Task: estimate the r2SCAN meta-GGA result for trigonal Pt$_{3}$ZrS$_{8}$ (space group P$\bar{3}$m1, #164).
Answer: hole effective mass (harmonic mean over directions) 1.924 m0

Task: estimate the BEEF-vdW result for rhombohedral AlFeH$_{6}$ (space group R$\bar{3}$, #148).
Answer: mean atomic volume 7.7 Å^3/atom

Task: estimate the LAK result for cubic PdBaTe (space group F$\bar{4}$3m, #216).
Answer: conduction-band effective mass 0.14 m0

Task: estimate the MACE-MPA-0 (machine-learned potential) result for tetragonal Fe$_{2}$BaC$_{2}$ (space group I4/mmm, #139).
Answer: mean atomic volume 14.4 Å^3/atom

Q: What does GGA-PBEsol give for tetragonal MgGeBi$_{2}$ (space group I$\bar{4}$2d, #122)?
A: The second-order elastic constant C$_{44}$ is 14.03 GPa, the VRH Poisson's ratio is 0.361, the speed of sound (longitudinal, polycrystalline) is 2.855 km s⁻¹, the polycrystalline shear wave velocity is 1.330 km s⁻¹ and the Debye temperature Θ$_{D}$ from the average sound velocity is 137.5 K.

Task: estimate the GGA-PBEsol result for monoclinic Pt$_{3}$Ir$_{6}$ZrHf$_{2}$ (space group C2/m, #12) ((001) biaxial strain, ε$_{∥}$ = +1.5%, ε$_{⊥}$ = 0) (remark: without LO-TO splitting).
Answer: ω$_{max}$(Γ) 209 cm-1

Q: What does r2SCAN meta-GGA give for orthorhombic HgCd$_{2}$Mg$_{2}$Te$_{5}$ (space group Imm2, #44) (biaxially strained by -1.6% in the (100) plane)?
A: The lattice parameter a is 4.698 angstrom, the unit-cell parameter b is 22.73 angstrom, the c lattice constant is 6.387 angstrom, the ρ$_{calc}$ is 5.415 g/cc, the avg. NN distance r$_{NN}$ is 2.791 angstrom and the shortest bond length from Hg to its first coordination sphere is 2.837 angstrom.

Q: What does mBEEF give for MgZn3Se3Te (space group R3m) (remark: doubtful: it includes the strain energy of another functional's geometry)?
A: The formation energy per atom is -0.82 eV atom⁻¹.

Q: What does GGA-PBEsol give for trigonal In$_{6}$NP$_{2}$As$_{3}$ (space group P3m1, #156) (remark: without LO-TO splitting)?
A: The ω$_{max}$(Γ) is 487 cm-1.

Q: What does GGA-PBEsol give for cubic Ni$_{2}$Ti (space group Fd$\bar{3}$m, #227) (remark: without LO-TO splitting)?
A: The ω$_{max}$(Γ) is 420 cm-1.

Task: estimate the GGA-PBEsol result for InSnSb (space group P3m1).
Answer: formation energy per atom -0.02 eV atom⁻¹

Q: What does PET-MAD-S 1.6 (machine-learned potential) give for SrIn2PbCl6 (space group R3)?
A: The isotropic shear modulus μ (Hill approximation) is 3.70 GPa, the polycrystalline Young's modulus (Hill) is 10.32 GPa, the second-order elastic constant C$_{11}$ is 26.14 GPa, the second-order elastic constant C$_{12}$ is 20.17 GPa, the second-order elastic constant C$_{13}$ is 12.04 GPa and the second-order elastic constant C$_{33}$ is 15.63 GPa.

Q: What does AM05 give for orthorhombic AgSc (space group Cmcm, #63)?
A: The density of states within about 0.2 eV of the Fermi energy is 0.827 states/eV per atom and the ⟨v$_{F}$⟩ is 2.460 10⁵ m/s.

Task: estimate the MS-PBEl result for trigonal InLu$_{3}$Mg$_{2}$ (space group P$\bar{3}$m1, #164).
Answer: density of states within about 0.4 eV of the Fermi energy 0.726 states/eV per atom

Q: What does r2SCAN+rVV10 give for tetragonal Rh$_{4}$RuFeTi$_{6}$ (space group I4/mmm, #139)?
A: The formation energy per atom is -0.70 eV atom⁻¹.

Task: estimate the PET-OMAD-S (machine-learned potential) result for ZrIrSi (space group Pnma) (remark: without LO-TO splitting).
Answer: ω$_{max}$(Γ) 392 cm-1

Q: What does GGA-PBEsol give for hexagonal CuCNS (space group P6$_{3}$mc, #186) (biaxially strained by -0.5% in the (10$\bar{1}$0) plane)?
A: The mean atomic volume is 16.5 Å^3/atom.
In the lab, unstrained CuCNS (Pbca) shows a volume of 16.53 Å³/atom (diffraction).

Q: What does r2SCAN meta-GGA give for rhombohedral Au$_{6}$As$_{2}$O$_{6}$SeS (space group R3, #146) (remark: doubtful)?
A: The hole effective mass (harmonic mean over directions) is 0.934 m0.

Q: What does r2SCAN meta-GGA give for In2PAs (space group P3m1)?
A: The mean atomic volume is 27.1 Å^3/atom.

Q: What does GGA-PBEsol give for tetragonal Al$_{2}$InBN$_{4}$ (space group P$\bar{4}$2m, #111) (at 7.5 GPa)?
A: The mean atomic volume is 9.9 Å^3/atom.

Task: estimate the HSE06 hybrid DFT result for monoclinic Zr$_{3}$Ca$_{2}$O$_{8}$ (space group C2/m, #12).
Answer: mean atomic volume 14.3 Å^3/atom

Task: estimate the DFT-LDA result for tetragonal InPt$_{2}$Mg (space group P4/mmm, #123).
Answer: formation energy per atom -0.70 eV atom⁻¹

Task: estimate the GGA-PBEsol result for hexagonal Nb$_{4}$B$_{2}$SnTe (space group P$\bar{6}$m2, #187).
Answer: softest optical mode frequency at q = 0 (negative if unstable) 88.91 cm-1

Q: What does HSE06 hybrid DFT give for triclinic La$_{4}$Se$_{5}$S (space group P$\bar{1}$, #2)?
A: The theoretical VBM–CBM gap is 2.28 eV.

Q: What does r2SCAN+D3(BJ) give for orthorhombic elemental chlorine (space group Cmce, #64) (at 4 GPa)?
A: The mean atomic volume is 21.5 Å^3/atom.
In experiments on Cl (Cmce) at ambient pressure, the volume is 27.53 Å³/atom (22 K, diffraction).

Task: estimate the HSE06 hybrid DFT result for SmIr2Ge2 (space group I4/mmm).
Answer: magnetization M 1.19 μB/atom

Task: estimate the PET-OMAD-S (machine-learned potential) result for rhombohedral zinc(II) sulfide (space group R3m, #160) (biaxially strained by +1.5% in the (0001) plane).
Answer: mean atomic volume 19.6 Å^3/atom
In experiments on unstrained ZnS (8-layer polytype, P63mc), the volume is 19.71 Å³/atom (diffraction).

Task: estimate the SevenNet-l3i5+D3(BJ) (machine-learned potential) result for tetragonal potassium azide (space group P4/mmm, #123).
Answer: second-order elastic constant C$_{44}$ 1.51 GPa and VRH Poisson's ratio 0.385

Task: estimate the HSE06 hybrid DFT result for monoclinic AgCoTe$_{4}$ (space group P2/m, #10) (at 1.5 GPa).
Answer: softest optical mode frequency at q = 0 (negative if unstable) 63.03 cm-1

Task: estimate the PET-OMAD-S (machine-learned potential) result for CuAu-type IrNb (biaxially strained by +0.8% in the (110) plane).
Answer: mean atomic volume 15.6 Å^3/atom
In the lab, unstrained IrNb (P4/mmm) shows a volume of 15.68 Å³/atom (diffraction).

Task: estimate the r2SCAN meta-GGA result for monoclinic Li$_{2}$SiSeS$_{2}$ (space group Cc, #9).
Answer: mean atomic volume 20.7 Å^3/atom

Task: estimate the r2SCAN meta-GGA result for tetragonal Al$_{3}$In$_{2}$As$_{5}$ (space group I$\bar{4}$m2, #119) (at 1 GPa).
Answer: softest optical mode frequency at q = 0 (negative if unstable) 50.19 cm-1